First-principles data

| Compound | Space group | System | Method | Remark | Calculated band gap [eV] | experiment |
|---|---|---|---|---|---|---|
| monoclinic NiCaN₂ | No. 6 | - | r²SCAN | - | 0.0 | - |
| monoclinic VMg₃O₄ | No. 13 | - | HSE | - | 3.1 | - |
| Mg2HfAs | P3 | - | r2SCAN+rVV10 | - | 0.0 | - |
| rhombohedral Be₄ScC₂N | No. 160 | - | r2SCANh | - | 1.3 | - |
| monoclinic Mo₅O₁₄Cl₂ | No. 4 | - | HSE | - | 2.8 | - |
| monoclinic CuThAsSe | No. 14 | - | HSEsol | - | 0.9 | - |
| monoclinic Si₂CO₆ | No. 14 | - | r2SCAN+rVV10 | - | 6.0 | - |
| orthorhombic BeY₂Si₂ | No. 38 | - | r²SCAN | - | 0.0 | - |
| orthorhombic Li₂Si₂O₅ | No. 37 | - | r²SCAN | - | 6.0 | - |
| cubic ScTm₃S₆ | No. 206 | start: r²SCAN | GW (G₀W₀@r2SCAN) | 4f levels left out | 3.7 | - |
| triclinic W₂SrO₇ | No. 1 | - | r²SCAN | - | 2.1 | - |
| tetragonal ZnHgAg₂Cl₄ | No. 121 | - | GW (G₀W₀@HSE06) | - | 3.9 | - |
| CuSe2 | P1 | - | HSE | - | 0.6 | CuSe2 (Pa-3): band gap = 0 eV (a metal, no gap) |
| LiMg3Co4Mn8S16 | P-4m2 | - | r²SCAN | - | 0.0 | - |
| orthorhombic SrCO₃ | No. 63 | - | HSE | - | 5.5 | - |
| CaRuSb2Te6 | Pmc21 | - | r2SCAN+rVV10 | - | 0.0 | - |